## orthorhombic O6 Ti2 Zr1 (Cmc21)
r²SCAN results
average volume per atom: 12.5 Å^3/atom

## tetragonal Al2 Be1 N4 Si1 (I-42m), interstitial Cu
the study of a defect (r²SCAN, against HSE06's band edges) results
defect formation energy (DFE) with EF at the center of the band gap, under defect-favoring growth conditions: 2.84 eV
mid-gap formation enthalpy ΔHf of the Cu interstitial (Δμ_Cu = 0 relative to the element): 2.84 eV

## RbK2Li9Nb12O24 (P-31m)
r²SCAN results
density: 5.76 g/cc
energy above the lowest-energy combination of other phases: 26 meV per atom
atomization energy per atom: 5.89 eV/atom

## ZrTaTc2 (Fm-3m)
r²SCAN results
formation energy per atom: -0.49 eV/atom

## Ca4Pb4Mg4W3TeO24 (P1)
a hybrid's calculation of manganese's light (HSE06 ΔSCF on r²SCAN+U's structure, scaled to measurement) results
Mn²⁺ photoluminescence (PL) energy: 1.55 eV

## FeSi (Pm-3m)
GGA-PBEsol results
K0: 262 GPa
experiment: bulk modulus 225 GPa (powder, experimental equation of state to 67 GPa)

## orthorhombic Ge1 Hf3 Si5 (Cmcm)
GGA-PBEsol results
shear modulus G: 97 GPa
Young's modulus (Y): 236 GPa

## triclinic F4 O2 Sn1 Ti1 (P-1)
r²SCAN+rVV10 results
net magnetic moment μ: 0.00 μ_B/atom

## monoclinic Ge1 La2 O1 Sc2 Sn1 (C2/m)
r²SCAN results
formation energy per atom: -1.63 eV/atom

## rhombohedral K1 O12 V3 Zr2 (R-3c)
r²SCAN results
density: 3.08 g/cc
energy above the lowest-energy combination of other phases: -23 meV per atom
atomization energy per atom: 6.31 eV/atom

## cubic Al4 La3 O12 Sr1 (Im-3m)
r²SCAN results
net magnetic moment μ: 0.00 μ_B/atom

## tetragonal Cs2 Mg1 Si4 Te8 (I-42m)
HSE results
computed direct gap Eg^dir: 2.39 eV
bandgap calculated with spin–orbit coupling (SOC): 2.33 eV

## TbMo2SbO9 (C2/c)
r²SCAN results
formation energy per atom: -2.40 eV/atom

## orthorhombic Ir1 Ni1 O6 Sr2 (Pmn21)
r²SCAN+U results
K0: 142 GPa

## orthorhombic Ag1 Al1 Ta1 (Cmme)
r²SCAN results
average volume per atom: 16.8 Å^3/atom

## rhombohedral Bi1 O3 Zn1 (R3)
r²SCAN results
formation energy per atom: -1.20 eV/atom

## Y2Si2O7 (C2/c)
r²SCAN+rVV10 results
shear modulus G: 45 GPa
Young's modulus (Y): 121 GPa
experiment: Y2Si2O7 (C2/m): shear modulus 65 GPa; Y2Si2O7 (beta (type C), C2/m): Young's modulus 188 GPa (ceramic, 300 K, nanoindentation)

## trigonal Ba8 O24 Ta4 Ti3 (P-3m1)
r²SCAN results
average volume per atom: 13.7 Å^3/atom

## hexagonal Hg1 P2 (P63/mmc)
HSE results
computed band gap Eg: 0.34 eV

## tetragonal Ge2 Pd2 Th1 (I4/mmm)
r²SCAN results
formation energy per atom: -0.84 eV/atom

## rhombohedral Cd1 S3 Se1 Zn3(11-20) surface (R3m)
r²SCAN results
surface energy σ: 0.59 J/m^2

## orthorhombic Er1 F1 O1 (Pnma)
r²SCAN's bands and phonons, by Fröhlich's formula results
Fröhlich polaron coupling constant for the carrier type with stronger coupling, using phonons from r2SCAN: 4.6

## orthorhombic ordered W0.5Mo0.5Pt2(010) surface (Pmmm)
r²SCAN results
surface energy σ: 2.52 J/m^2

## triclinic Mn1 N18 Nb35 (P1)
r²SCAN results
average volume per atom: 13.4 Å^3/atom